First-principles data

Compound & Symmetry & Case & Method & Remark & top zone-centre optical mode [cm^-1] & experimental value \\
\hline
lanthanum telluride (LaTe₂) & #12 & -0.75% axial strain in the [100] direction & DFT (r2SCAN) & without LO-TO splitting & 151 & - \\
Cs2GeF2Cl4 & I4/mmm & at 4 GPa & DFT (PBEsol) & without LO-TO splitting & 547 & - \\
Tl₃OI & #221 & - & DFT (LDA) & without LO-TO splitting & 63 & - \\
intermetallic CoPd₂In₂ & #156 & - & hybrid DFT (HSE06) & doubtful; without LO-TO splitting & 209 & - \\
27R-SiC & R3m & -1% uniaxial strain along [0001] & DFT (r2SCAN) & without LO-TO splitting & 979 & unstrained SiC (3-layer polytype, F-43m): highest zone-centre phonon 795 cm⁻¹ (Raman) \\
GaIn₄P₂As₃ & #44 & - & SOGGA11 & without LO-TO splitting & 313 & - \\
gold gallium aluminum arsenide (AuGa₂AlAs₄) & #121 & - & DFT (r2SCAN) & without LO-TO splitting & 330 & - \\
Ca2LaC2 & R-3m & - & rVV10 & without LO-TO splitting & 372 & - \\
intermetallic WMoSn & #139 & at a pressure of 4.5 GPa & DFT (r2SCAN) & without LO-TO splitting & 266 & - \\
WMnFeAl & F-43m & +2% biaxial strain in the (001) plane & hybrid DFT (HSE06) & without LO-TO splitting & 364 & - \\
ordered Mg₀.₂₅Zn₀.₇₅Se & #160 & - & DFT (r2SCAN) & without LO-TO splitting & 321 & - \\
intermetallic In₂PdNi & #123 & [001], [100] shear strain component = +4.5% & PET-OMat-S (machine-learned potential) & without LO-TO splitting & 188 & - \\
magnesium zinc oxide (Mg₂ZnO₃) & #187 & (0001)-plane biaxial strain: +2% & DFT (PBEsol) & without LO-TO splitting & 604 & - \\
Mn2CoGa & F-43m & +3.6% biaxial strain in the (001) plane, other dimensions held & hybrid DFT (HSE06) & doubtful; without LO-TO splitting & 223 & - \\
titanium iron cobalt silicide (TiFeCoSi) & #216 & - & MACE-MPA-0 (machine-learned potential) & without LO-TO splitting & 346 & - \\
lanthanum zirconium cobalt silicide (LaZrCo₂Si₂) & #164 & (0001)-plane biaxial strain: -1% & DFT (PBEsol) & without LO-TO splitting & 339 & - \\